DFT results

Ga5AlAs6 (space group P3m1) (+1.2% equibiaxial strain in (0001)) was studied in GGA-PBEsol, where its me* equals 0.03 m_e.

GeHfO4 (space group F-43m) was studied in MACE-MPA-0 (machine-learned potential) (remark: without LO-TO splitting), where its maximum zone-center phonon frequency (no LO-TO splitting) equals 914 cm^-1.

Ga2Al2P3As (space group Cm) was studied in HSE06@PBE, where its theoretical band gap equals 1.99 eV.

Within DFT-LDA, AgCuCr2Se4 (space group Cm) is found to have a smallest first-neighbour distance of selenium of 2.344 angstrom and a largest Se–ligand distance in the first coordination shell of 2.640 angstrom.

Within PET-OMAD-S (machine-learned potential), SRO (space group Cmcm) (under 10 GPa pressure) is found to have a V/N of 11.2 A^3/atom. Experiment gives SrRuO3 (Pnma) at ambient pressure a volume of 12.08 Å³/atom (diffraction).

Within WC, AgBiSe2 (space group I41/amd) (remark: doubtful: it includes the strain energy of another functional's geometry) is found to have a relative energy vs. the P4/mmm polymorph of -48.76 meV atom⁻¹.

Within GGA-PBE, Fe8Co7Ni (space group P4/mmm) (+1% equibiaxial strain in (001)) is found to have an out-of-plane strain ε⊥ for the (001) orientation of -1.199 %.

Within PET-OMat-S (machine-learned potential), TaMoTe4 (space group P-6m2) (remark: doubtful: it includes the strain energy of another functional's geometry) is found to have an enthalpy of formation of -0.30 eV/atom.